- alpha-HgI2, under biaxial strain of +2.4% in the (001) plane, other dimensions fixed: PBEsol0 theoretical minimum vertical band gap 2.555 eV; vs experimental value: unstrained HgI2 (P42/nmc): band gap = 2.13 eV
- M'-YTaO4 [P2/c, no. 13], under biaxial strain of -2.25% in the (001) plane, other dimensions fixed: DFT (PBEsol) theoretical minimum vertical band gap 4.409 eV; vs experimental value: unstrained YTaO4 (C2/c): band gap = 5.0 eV (transmittance)
- MoSeTe [P63mc, no. 186]: MACE-MPA-0+D3(BJ) (machine-learned potential) (remark: without LO-TO splitting) top zone-centre optical mode 305 cm^-1
- MoP (molybdenum phosphide) [P-6m2, no. 187], (0001) biaxial strain, ε = -3%: WC electronic density of states near the Fermi level (within about 0.2 eV) 0.347 states/eV per atom, average Fermi velocity 6.890 10⁵ m/s, E_strained − E_unstrained 33.19 meV per atom, ⟨σ∥⟩ (tension positive) -12.66 GPa
- ordered ZrS0.5Se1.5 [P-3m1, no. 164], 12% unlike-species pairs, P-3m1 ordering: optB88-vdW (remark: doubtful: it includes the strain energy of another functional's geometry) E − E(P3m1 ordering) 0.167 meV per atom
- BaCa2P2 (barium calcium phosphide) [Cmc21, no. 36]: MACE-MPA-0 (machine-learned potential) compression modulus 40 GPa
- FeB [Pnma], +2.4% uniaxial strain along [010], other dimensions held: DFT (PBEsol) net magnetic moment μ 0.55 μB/atom; vs experimental value: unstrained FeB (Pnma): saturation moment per atom = 0.56 μB (extrapolated to 0 K)
- ordered CuIn0.75Ga0.25O2 [P2/m, no. 10], under uniaxial strain of +3% in the [100] direction: DFT-LDA (remark: doubtful: the gap is so narrow that the bands may be inverted) electron effective mass m* 0.47 m0
- SnS2, sheet: rev-vdW-DF2 directionally averaged hole effective mass (harmonic mean) 0.462 m0
- Rb4SnPtBr12 (rubidium tin platinum bromide) [P-3m1, no. 164]: DFT (PBE) (remark: doubtful) directionally averaged hole effective mass (harmonic mean) 3.168 m0
- ordered HgBeS1.5Se0.5 [P3m1, no. 156]: r2SCAN meta-GGA theoretical minimum vertical band gap 0.784 eV
- ZnHgI4 [P-4m2]: HSE06@PBE theoretical minimum vertical band gap 2.491 eV